First-principles data

At the LDA level, TaNb₂CN₂ (C2, #5) ((100)-plane biaxial strain: +3.6%, cell clamped out of plane) (remark: doubtful: the k-mesh, or the interpolation on it, may be too coarse) shows a density of states within about 0.2 eV of the Fermi level of 0.469 states/eV per atom. According to rev-vdW-DF2, a sheet of ZrSnS4 (+2.4% uniaxial strain in its plane, at right angles to a shortest lattice vector) has an ionization potential of 6.68 eV. According to PET-OMat-S (machine-learned potential), IrCu₃ (I4/mmm, #139) has an elastic constant C44 of 89.92 GPa, a Poisson's ratio (Hill average) of 0.369, a longitudinal speed of sound in a polycrystal of 4.458 km/s, a transverse speed of sound in a polycrystal of 2.034 km/s and an elastic Debye temperature of 293.0 K. At the r²SCAN level, ordered YSc₀.₅Ga₀.₅N₂ (R3̄m, #166) (under uniaxial strain of -4.5% in the [11̄00] direction) shows a hole mass (harmonic mean over directions) of 0.494 m_e, an energy relative to the unstrained cell of 19.31 meV/atom and a uniaxial stress, positive in tension of -11.96 GPa. According to GGA-PBEsol, In₂GaAl₃N₆ (Cm, #8) (sheared by +3% between the [100] and [010] axes) has an energy relative to the unstrained cell of 2.749 meV/atom and a shear stress of 2.417 GPa. According to MACE-MPA-0 (machine-learned potential), LuCo₄Ni (P6̄m2, #187) has a volume of 13.5 Å³ per atom. At the PBE+U level, NaMgMnF₆ (C2/c, #15) shows a largest spin moment on one atom of 3.820 μB. According to GGA-PBEsol, GeSiO4 (P21) (+1.5% biaxial strain in the (001) plane) has a mean electron effective mass of 0.58 electron masses. According to GGA-PBE, K₂PdC₂ (P3̄m1, #164) (under uniaxial strain of +2.4% in the [0001] direction) (remark: without LO-TO splitting) has a highest zone-center phonon frequency of 1786 cm⁻¹. Experimentally, unstrained K2PdC2 (P-3m1) has a highest zone-centre phonon of 1850 cm⁻¹ (powder, Raman). According to LAK, YLuH₆O₆ (P6̄, #174) has a calculated band gap of 4.17 eV. According to GGA-PBE, ordered Ta₀.₂₅Nb₀.₇₅C (Cmmm, #65) has a volume of 11.3 Å³ per atom. According to GGA-PBE, NbWMo₂ (Fm3̄m, #225) has an elastic Debye temperature of 400.6 K. According to AM05, NbMoCSi (Pmm2) has a volume of 12.9 Å³ per atom. At the PBE+D3(BJ) level, WMoS2Te2 (P-6m2) (at 2 GPa) shows a volume of 19.7 Å³ per atom. At the GFN1-xTB (tight binding) level, MoSSe (P6̄m2, #187) ((0001)-plane biaxial strain: +3%, cell clamped out of plane) (remark: doubtful: it relaxed to a cell whose proportions differ from the given one's by over 8%) shows an energy relative to the unstrained cell of 17.54 meV/atom and a mean in-plane stress, positive in tension of 4.670 GPa. According to GGA-PBE, Mg3STe2 (I-4m2) has a volume of 30.1 Å³ per atom.